First-principles data

PBEsol predicts that SrPbF4 [R-3m] (+2% biaxial strain in the (0001) plane) has a calculated band gap of 4.61 eV.

PBE gives LiNi6P4 [P-6m2] a lowest Γ-point phonon frequency excluding acoustic modes (imaginary reported as negative) of 121.5 1/cm.

PBE gives PbSrNb2O6 [P4/mmm] a ρ_calc of 7.088 g/cm^3, a ⟨d_NN⟩ of 2.198 angstrom, a lattice parameter a of 4.073 angstrom, a cell length c of 8.143 angstrom and an average Nb-site bond length (6 nearest neighbors) of 2.036 angstrom.

PBEsol predicts that RbNaO [P4/nmm, #129] (under an applied pressure of 3 GPa) has a relative volume change of -12.11 %.

PBE predicts that ordered InP0.25As0.75 [Amm2, #38] has an enthalpy of formation of -0.25 eV atom⁻¹.

PBEsol gives beta-Nb2N [P-31m] (-1.2% biaxial strain in the (0001) plane) an ε_⊥ (normal to the (0001) plane) of 0.970 %.

PBE predicts that GaAl2As2P [Cm, #8] (uniaxial ε_[100] = +3.6%, ε_⊥ = 0) has an electron band mass of 0.09 m_e.

PBE+D4 gives ordered Hg0.25Cd0.75S0.5Se0.5 [P3m1, #156] (in the unit cell of HgZn3S2Se2) a calculated minimum direct band gap of 0.536 eV.

r2SCAN+SOC predicts that ScNbSi2 [Pmc21] has a DOS within ~0.2 eV of E_F of 0.239 states/eV per atom.

MACE-MPA-0 (machine-learned potential) predicts that GdY3Ni4Sb4 [P-43m] has a longitudinal wave speed c_L in a polycrystal of 4.822 km/s, a transverse sound velocity v_t of the polycrystalline aggregate of 2.744 km/s and a Debye temperature from elastic constants of 325.5 K.

As measured, SrIn2P2 (P63/mmc) has a volume of 25.86 Å³/atom (90 K, diffraction). PBEsol gives SrIn2P2 [P63/mmc, #194] a volume per atom of 25.7 A^3/atom.

PET-MAD-S 1.6 (machine-learned potential) predicts that HgTe2I [Pmma, #51] has a lowest Γ-point phonon frequency excluding acoustic modes (imaginary reported as negative) of 11.07 1/cm.